First-principles data

compound & symmetry & system & observed & method & remark & top zone-centre optical mode [cm-1] \\
\hline
WCo intermetallic & P$\bar{6}$m2 & in the WRu lattice & - & GGA-PBEsol & without LO-TO splitting & 142 \\
Ti2CO2 & I-4m2 & - & - & GGA-PBEsol & without LO-TO splitting & 727 \\
Ga4InN5 & R-3m & - & - & PET-OMat-S (machine-learned potential) & without LO-TO splitting & 590 \\
CaPd$_2$P$_2$ (calcium palladium phosphide) & I4/mmm & +2% biaxial strain parallel to (001) & - & GGA-PBEsol & without LO-TO splitting & 439 \\
AuBiO$_2$ (gold bismuth oxide) & P4mm & - & - & GGA-PBE & without LO-TO splitting & 359 \\
ordered PbS$_{0.25}$Se$_{0.75}$ & P4/mmm & - & - & GGA-PBE & without LO-TO splitting & 167 \\
CaF$_2$ (calcium fluoride) & Fm$\bar{3}$m & +1.5% [110] uniaxial strain, lateral dimensions fixed & unstrained CaF2 (fluorite, Fm-3m): highest zone-centre phonon 323 cm⁻¹ (single crystal, 300 K, Raman spectroscopy) & PET-OMAD-S (machine-learned potential) & without LO-TO splitting & 314 \\
ZrCrN$_2$ (zirconium chromium nitride) & P$\bar{3}$m1 & - & - & GGA-PBEsol & not the ground state; without LO-TO splitting & 569 \\
YLuO$_3$ (yttrium lutetium oxide) & P3m1 & - & - & AM05 & without LO-TO splitting & 515 \\
As$_2$OSe$_2$ & P4/nmm & - & - & MACE-MPA-0+D3(BJ) (machine-learned potential) & without LO-TO splitting & 419 \\
NiAgCu2 & R-3m & - & - & MACE-MPA-0 (machine-learned potential) & without LO-TO splitting & 248 \\
Al$_3$As$_2$Sb & P3m1 & - & - & PET-OMAD-S (machine-learned potential) & without LO-TO splitting & 354 \\
Li2PbNAs & P4/mmm & +1% biaxial strain in the (001) plane, other dimensions held & - & optB88-vdW & without LO-TO splitting & 503 \\
ordered Ge$_{0.125}$Si$_{0.875}$ & P$\bar{4}$3m & -3.6% biaxial strain parallel to (001) & - & Tersoff (force field) & without LO-TO splitting & 555 \\
BiSbTe$_3$ & - & two-dimensional crystal, under an in-plane biaxial strain of +2% & - & DFT-LDA & without LO-TO splitting & 167 \\
KLaZr$_2$O$_6$ (potassium lanthanum zirconium oxide) & Amm2 & - & - & GGA-PBEsol & without LO-TO splitting & 746 \\
InGaSe2 & P4/mmm & - & - & GGA-PBEsol & without LO-TO splitting & 157 \\
Ba$_3$PbS$_4$ (barium lead sulfide) & Pm$\bar{3}$m & - & - & MACE-MPA-0 (machine-learned potential) & without LO-TO splitting & 170 \\
Ti3Cr2N5 & C2/m & - & - & MACE-MPA-0 (machine-learned potential) & without LO-TO splitting & 490 \\
VMnO$_3$ (vanadium manganese oxide) & R32 & - & - & SevenNet-l3i5 (machine-learned potential) & without LO-TO splitting & 771 \\
VNb$_2$CN$_2$ & P$\bar{6}$m2 & - & - & MACE-MPA-0 (machine-learned potential) & without LO-TO splitting & 549 \\
ordered Ga$_{0.75}$Al$_{0.25}$P$_{0.25}$As$_{0.75}$ & Pm & - & - & GGA-PBEsol & without LO-TO splitting & 412 \\
orthorhombic Ca$_2$Si & - & under uniaxial strain of -1% in the [010] direction & - & r2SCAN meta-GGA & without LO-TO splitting & 271 \\
Pt$_2$Si$_3$ (platinum silicide) & P6$_3$/mmc & - & - & GGA-PBE & without LO-TO splitting & 333 \\
NiPd intermetallic & Pm$\bar{3}$m & - & - & MACE-MPA-0 (machine-learned potential) & without LO-TO splitting & 197 \\
Pt$_8$In$_2$Sb (platinum indium antimonide) & P4/mmm & - & - & PET-OMAD-S (machine-learned potential) & without LO-TO splitting & 204 \\
ScCu$_2$GaO$_4$ (scandium copper gallium oxide) & P$\bar{3}$m1 & (0001)-plane biaxial strain: +3%, cell clamped out of plane & - & GGA-PBE & without LO-TO splitting & 677 \\
ordered Sn$_{0.25}$Ge$_{0.75}$Se & Cm & - & - & SevenNet-l3i5 (machine-learned potential) & without LO-TO splitting & 191 \\
CoAl2 & P-3m1 & at 4 GPa & - & GGA-PBEsol & without LO-TO splitting & 371 \\
ordered In$_{0.5}$Ga$_{0.5}$P$_{0.5}$Sb$_{0.5}$ & Pmm2 & +1% biaxial strain parallel to (001) & - & CHGNet 0.3.0 (machine-learned potential) & doubtful: it relaxed to a cell whose proportions differ from the given one's by over 8%; without LO-TO splitting & 219 \\
AgTlI2 & I4/mcm & - & - & GGA-PBEsol & without LO-TO splitting & 137 \\
Mg2ZnO3 & P-3m1 & -0.5% uniaxial strain along [0001] & - & r2SCAN meta-GGA & without LO-TO splitting & 637 \\